BeZr (space group #63) was studied in PBEsol, where its isotropic Poisson ratio (VRH) equals 0.330, its isotropic aggregate VP equals 5.508 km/s, its speed of sound (shear waves, polycrystal) equals 2.775 km/s and its θD from elastic constants equals 371.0 K. Within LC-ωPBE, CsRbK2Cd4As4 (space group #12) (+2.4% [001] uniaxial strain) is found to have a calculated Eg^dir of 5.247 eV. Within LDA, GaBNAs (space group P-6m2) (+0.5% biaxial strain in the (0001) plane) (remark: doubtful: the gap is so narrow that the bands may be crossed or inverted) is found to have a calculated band gap of 0.10 eV. Si2Ge3C (space group #44) (biaxially strained by +1% in the (001) plane) was studied in HSE06 (remark: doubtful), where its calculated Eg^dir equals 0.616 eV. Within HSE06, Cs2HfF6 (space group Fm-3m) is found to have a cell volume per atom of 22.8 A^3/atom. When Cs2HfF6 (P-3m1) is measured, the volume is 19.65 Å³/atom (diffraction). L12 CrPd3 (space group #221) was studied in PET-OMat-S (machine-learned potential) (remark: not the ground state; without LO-TO splitting), where its highest-frequency Γ mode without LO–TO splitting equals 215 1/cm. Within LDA, In4PAsSb2 (space group #25) (biaxially strained by +0.5% in the (001) plane) is found to have a calculated band gap of 0.00 eV. Within LDA, Ru2CuPtO8 (space group #71) is found to have a cell volume per atom of 10.1 A^3/atom. Sn3PbSe2Te2 (space group #42) was studied in optB86b-vdW, where its excess enthalpy over a mechanical mixture of Pmm2 Pb2SeTe and Pmm2 Sn2SeTe equals 5.625 meV per atom. Ti3Mo2Rh (space group P4/mmm) was studied in PBEsol, where its elastic constant C33 equals 317.6 GPa, its elastic constant C44 equals 42.47 GPa, its free-carrier plasma energy averaged over all directions equals 5.628 eV, its in-plane Drude plasma frequency equals 6.209 eV, its c-axis Drude plasma frequency equals 4.233 eV and its orientation-averaged ρλ product equals 7.387 10⁻¹⁶ Ω m². Within r2SCAN, VWCN (space group #6) (remark: doubtful) is found to have an electrical resistivity at 300 K of 19.9 μΩ cm. Pt2Pd2Mg (space group #71) was studied in HSE06, where its enthalpy of formation equals -0.47 eV per atom.